Calculated properties

Compound  Symmetry  Theory  Bulk modulus B_0 [GPa]  lab value
Li3Mg6Sb3N2  P-3m1, no. 164  r²SCAN+rVV10  44  -
Be3AlN3  P6_3/mmc, no. 194  r2SCAN  238  -
inverse spinel Mg2TiO4  Imma, no. 74  r2SCAN  160  Mg2TiO4 (cubic inverse spinel, Fd-3m): bulk modulus = 152 GPa (ultrasonic measurements)
GaMo3O6  Ia-3, no. 206  r²SCAN+U  185  -
Li2Y2Ge2Mo9O24  R3m, no. 160  r²SCAN+rVV10  90  -
W3Mo4Mn  Im-3m, no. 229  r2SCAN  263  -
Na6BaI8  Fm-3m, no. 225  r2SCAN  14  -
MnCo2Ga4  R-3m, no. 166  r2SCAN  143  -
KFeO2  P2_12_12_1, no. 19  r²SCAN+U  58  -
LiAlW2N4  Pnnm, no. 58  r2SCAN  288  -
CaMg4Te5  I4/mmm, no. 139  r²SCAN+rVV10  49  -
TaNb4Mn4P4  I4/m, no. 87  r2SCAN  189  -
MgMo2O7  R-3, no. 148  r2SCAN  15  -
Ti4Mn4Al  Pmma, no. 51  PBEsol  172  -
Ag2CdGeS4  Pmn21  r2SCAN  59  -
BaPd2Al2  I4/mmm, no. 139  r2SCAN  50  -